Computed values

| crystal | space group | functional | result | observed |
|---|---|---|---|---|
| InMn<sub>3</sub>Cs<sub>4</sub>Cl<sub>12</sub> | Im-3m, no. 229 | r2SCAN+U+rVV10 | electrons per atom (filled shells, Cs 5p) 6.0; band centre from the valence band top (filled shells, Cs 5p) -8.46 eV; electrons per atom (filled shells, Mn 3d) 5.2; band centre from the valence band top (filled shells, Mn 3d) -4.66 eV; electrons per atom (filled shells, In 5s) 1.3; band centre from the valence band top (filled shells, In 5s) -4.27 eV | - |
| Fr<sub>3</sub>B<sub>12</sub>H<sub>12</sub>Cl | R-3m, no. 166 | r²SCAN | mean Bader basin volume (Fr) 42.8 Å³; mean Bader basin volume (B) 6.7 Å³; mean Bader basin volume (H) 11.2 Å³; mean Bader basin volume (Cl) 39.9 Å³ | - |
| Ga<sub>2</sub>ZnLa<sub>2</sub> | C2/m, no. 12 | r²SCAN | magnetisation 0.026 T; spin polarisation at Fermi level 42 % | - |
| NbS3-I | P-1 | HSE06 | calculated least direct gap 1.40 eV; calculated band gap with spin-orbit coupling 1.09 eV | band gap = 1.0 eV (photoconduction edge); NbS3 (type II, P21/m): band gap = 0.38 eV (Peierls gap 2Δ of the charge-density-wave state) |
| Cu<sub>2</sub>FeTi<sub>3</sub>P<sub>6</sub>O<sub>24</sub> | P1, no. 1 | r2SCAN+U | nearest neighbours (P–O) 1.51 Å; nearest neighbours (Ti–O) 1.87 Å; nearest neighbours (Fe–O) 1.92 Å; nearest neighbours (Cu–O) 1.94 Å | - |
| Pb<sub>2</sub>Cl<sub>3</sub>F | C2/m, no. 12 | r2SCAN shifted to the HSE06 gap + spin-orbit coupling | refractive index at 589 nm (at 4° from c) 2.09; refractive index at 589 nm (along b) 2.11; refractive index at 589 nm (nearly perpendicular to the bc plane) 2.11 | - |
| PuLu<sub>2</sub>O<sub>6</sub> | Immm, no. 71 | HSE06 | calculated band gap 1.8 eV | - |
| SnFeCdO<sub>4</sub> | Imma, no. 74 | r2SCAN+U | states at the Fermi level per eV per atom of its element (Cd 4d) 0.00; states at the Fermi level per eV per atom of its element (Fe 3d) 0.26; states at the Fermi level per eV per atom of its element (Sn 5s) 0.005; states at the Fermi level per eV per atom of its element (Sn 5p) 0.00; states at the Fermi level per eV per atom of its element (O 2p) 0.005 | - |